Calculated properties

* In1 N3 Sc2 [No. 12]: PBEsol computed band gap 1.04 eV
* lithium thiogallate [No. 33]: r²SCAN computed band gap 3.56 eV; vs experimental value: band gap = 4.15 eV (orthorhombic Pna21, single crystal, optical absorption)
* Ge2 Ni1 Zr1 [No. 31], (100) surface plane, d_slab = 7.8 Å: r²SCAN computed band gap 0.00 eV
* β-yttrium disilicate: HSE06@PBE computed band gap 6.69 eV
* S6 Sn2 Zr1 [No. 12]: LDA computed band gap 0.49 eV
* platinum diarsenide [No. 12], (001) surface plane, d_slab = 5.5 Å: PBEsol computed band gap 0.00 eV; vs experimental value: bulk PtAs2 (Pa-3): band gap = 0.5 eV
* monoclinic ZrO2 [P21/c], (010) surface, 5.2 Å film: LDA computed band gap 2.27 eV; vs experimental value: bulk ZrO2 (monoclinic, P21/c): band gap = 5.83 eV (direct)
* Hg1 Sr1 [No. 221], (110) surface plane, d_slab = 14.2 Å: PBEsol computed band gap 0.00 eV
* orthorhombic germanium monosulfide [No. 62], ultrathin sheet, 4 monolayers: HSE06@PBE computed band gap 1.90 eV; vs experimental value: GeS (Pnma): band gap = 1.6 eV (nanostructure, 60 layers, absorption edge)
* yttrium orthoaluminate [No. 155]: HSE06@PBE computed band gap 5.91 eV
* ZrSn3Se8 [P-3m1], sheet, 2 layers: HSEsol computed band gap 0.89 eV
* AlCu2InO4 [P-3m1], (11-20) surface, 6.2 Å film: HSEsol computed band gap 1.68 eV
* Hf2TiN3 [Immm]: optB88-vdW computed band gap 0.00 eV
* WZ indium phosphide, (112̄0) surface plane, d_slab = 8.4 Å: HSE06@PBE computed band gap 2.11 eV; vs experimental value: InP (P63mc): band gap = 1.42 eV (nanostructure, 300 K, photoluminescence)
* O6 Sr2 Ti1 Zr1 [No. 87], (100) surface plane, d_slab = 5.6 Å: B3LYP computed band gap 5.35 eV
* Zn2Al3, (010) film, about 14 Å thick ({110} on the underlying cubic axes), with Sn for the outermost Al: PBEsol+D3(BJ) computed band gap 0.00 eV
* indium monotelluride [No. 194], ultrathin sheet, 1 monolayer: HSE06 computed band gap 2.34 eV; vs experimental value: InTe (P63/mmc): band gap = 1.8 eV (film, 2 layers, scanning tunnelling spectroscopy)
* tantalum pentoxide [No. 65], (010) surface plane, d_slab = 6.6 Å: HSE06@PBE computed band gap 3.74 eV; vs experimental value: bulk Ta2O5 (phase not stated): band gap = 3.85 eV (crystalline)
* TiO2 [Pnma], (001) surface, 4.5 Å film: PBEsol computed band gap 2.22 eV; vs experimental value: bulk TiO2 (phase not stated): band gap = 3.2 eV (pure)
* Al2CS [P3m1]: PBEsol computed band gap 1.55 eV
* Ge3 S2 Se2 Sn1 [No. 6], ultrathin sheet, 1 monolayer: HSE06@PBE computed band gap 1.85 eV
* SrGe2 [P-3m1], (11-20) surface, 10.3 Å film: r²SCAN computed band gap 0.00 eV
* θ-alumina, (100) surface plane, d_slab = 5.7 Å: revPBE+D3(BJ) computed band gap 4.38 eV; vs experimental value: bulk Al2O3 (θ, C2/m): band gap = 7.4 eV
* gamma-indium monoselenide [No. 160], ultrathin sheet, 1 monolayer: LDA computed band gap 1.50 eV; vs experimental value: InSe (gamma, layered, R3m): optical gap = 1.9 eV (few layers, 2 layers, photoluminescence)